First-principles data

[PET-OMAD-S (machine-learned potential)] 211 MAX phase Nb2AlC, neutral Al-site vacancy, 32-atom cell, chemical potentials of the pure elements: formation enthalpy = 2.7 eV
[r2SCAN] ZrTiO4 in P2/c, neutral O vacancy (next to 1 Ti and 2 Zr), 36-atom cell, from the pure elements (remark: doubtful: it includes the strain energy of another functional's geometry): formation enthalpy = 6.3 eV
[PBEsol] GaAl4Sb5 in Imm2, (100) facet, 6.5 Å thin film (remark: doubtful: the gap is so narrow that the bands may be crossed or inverted): calculated min. direct gap = 0.217 eV; vs experimental value: Al0.8Ga0.2Sb (alloy, F-43m): band gap = 1.49 eV (300 K, cast ingot, p-type 8.6e17 to 2.8e18 cm-3, optical)
[PBEsol] TiNiGe2 in Pmn21: enthalpy of formation = -0.4 eV per atom
[r2SCAN] MnPd4Zn in P21/m, (010) facet, 4.1 Å thin film (remark: not the ground state): average DOS within approximately ±0.2 eV of the Fermi level = 0.378 states/eV per atom, max. atomic spin moment ms = 4.266 Bohr magnetons
[PBE+D3(BJ)] Bi4S4BrCl3 in Pm: electron effective mass m* = 0.48 m_0
[r2SCAN] Ac (actinium) in Fm-3m, (110) facet, 5.9 Å thin film: E_surf = 0.7 J m⁻²
[PBEsol] half-Heusler LiCdAs in F-43m, (110) facet, 8.9 Å thin film (remark: doubtful: it includes the strain energy of another functional's geometry): E_surf = 0.6 J m⁻²
[r2SCAN] LiC in Immm, (100) facet, 10.9 Å thin film: E_surf = 0.6 J m⁻²
[PBEsol] FeCoNi in I4mm, (100) facet, 3.7 Å thin film: average DOS within approximately ±0.2 eV of the Fermi level = 1.201 states/eV per atom, DOS spin polarization near EF = -73.86 %, max. atomic spin moment ms = 2.844 Bohr magnetons
[PBE] ScGeSbTeSe3 in Pm (remark: doubtful: it includes the strain energy of another functional's geometry): enthalpy of formation = -0.7 eV per atom
[PBE] SrGa4 in I4/mmm: theoretical density = 5.518 g/cm³, avg. NN distance rNN = 2.777 angstrom, a = 4.510 angstrom, c-axis lattice parameter = 10.85 angstrom, mean bond length at the Ga site for 4-fold coordination = 2.658 angstrom; vs experimental value: a = 4.44, c = 10.75 Å (diffraction)
[GFN1-xTB (tight binding)] Sn3SiGe4 in P-43m: transverse sound velocity vt of the polycrystalline aggregate = 2.141 km s⁻¹, elastic Debye temperature θD = 239.7 K
[PBEsol] Mg3Sn in P63/mmc, (0001) facet, 7.7 Å thin film: E_surf = 0.6 J m⁻²
[PBE+D4] CaLaCd2 in Fm-3m: average DOS within approximately ±0.2 eV of the Fermi level = 0.690 states/eV per atom, average band velocity magnitude at EF = 4.722 10⁵ m/s
[PBEsol] SiGe in Pmma, neutral Ge antisite on the Si site, -1.2% biaxial strain in the (100) plane (cubic {110}), 32-atom supercell: calculated largest energy gap near the Fermi level = 0.259 eV, calculated energy gap between occupied and unoccupied states = 0.259 eV; vs experimental value: Si0.5Ge0.5 (alloy, amorphous): optical gap = 1.45 eV (film, hydrogenated a-Si,Ge:H, about 50 at.% Ge, glow discharge, Tauc plot)
[PBEsol] Mg5S4Te in R-3m: a = 3.767 angstrom, c-axis lattice parameter = 46.23 angstrom
[PBEsol] LaPd2Ge2 in I4/mmm, (100) facet, 6.5 Å thin film: average DOS within approximately ±0.2 eV of the Fermi level = 0.861 states/eV per atom
[TPSS] GeSi4C5 in P3m1, Sb at the Ge position, on 1 of 4 sublattice sites (remark: doubtful: it includes the strain energy of another functional's geometry): ΔE_sub = 3.2 eV
[PBE+D3(BJ)] HfPtS2Te2 in Pm, 2D slab, layer count 2: cleaving energy = 0.6 J m⁻²
[PBEsol] LiPt3CdZn3 in P-4m2, Au substituting for Li, 1 in 4: a = 3.814 angstrom, c-axis lattice parameter = 8.104 angstrom, mean dopant-site bond length (CN = 12) = 2.756 angstrom, change in cell volume per atom = 1.375 %
[PBEsol] RbMgH3 in Pm-3m, neutral H vacancy, 40-atom cell: avg. 1NN radial relaxation around the defect (+ outward, − inward) = 0.057 angstrom, largest displacement of a host atom = 0.057 angstrom
[PBEsol] Cu2AlGaO4 in P-3m1, neutral Ga antisite on the Al site, 32-atom cell, chemical potentials of the pure elements (remark: doubtful: it includes the strain energy of another functional's geometry): formation enthalpy = 2.7 eV
[rigid-ion Morse (force field)] NaCl-type strontium monoxide, (001) facet, 7.7 Å thin film: E_surf = 0.6 J m⁻²
[PET-MAD-S 1.6 (machine-learned potential)] Ag2CdSn in P21/m: VRH shear modulus G = 15.97 GPa, VRH Young's modulus = 44.54 GPa
[r2SCAN] HfWO4 in Pc, N at the O position (site 4 of 4), on 1 of 16 sublattice sites: a = 5.030 angstrom, b-axis lattice constant = 5.056 angstrom, c-axis lattice parameter = 5.291 angstrom, mean dopant-site bond length (CN = 3) = 2.012 angstrom, change in cell volume per atom = 0.369 %
[LDA] GeSe2 (germanium(IV) selenide), (110)-cut slab, thickness ≈ 7 Å, S substituted for the outermost Se: work function Φ = 4.9 eV
[PBEsol] Ga4Al3Sb7 in Cm, Te at the Sb position (site 1 of 7), on 1 of 21 sublattice sites (remark: doubtful): ΔE_sub = 0.1 eV
[HSE06@PBE] In3Ga2P3As2 in Cm, neutral As antisite on the In site (next to 1 As and 3 P), 30-atom host supercell: calculated largest energy gap near the Fermi level = 0.703 eV, calculated energy gap between occupied and unoccupied states = 0.703 eV
[PBE] In2AlPAs2 in Cm: longitudinal sound speed in the polycrystalline material = 4.690 km s⁻¹, transverse sound velocity vt of the polycrystalline aggregate = 2.644 km s⁻¹, elastic Debye temperature θD = 293.5 K
[r2SCAN] Al2NP in P-4m2, (100) facet, 5.3 Å thin film: ionization potential = 4.8 eV
[PET-OMat-S (machine-learned potential)] GdNiSi in P4/nmm (remark: without LO-TO splitting): ω_max(Γ) = 313 1/cm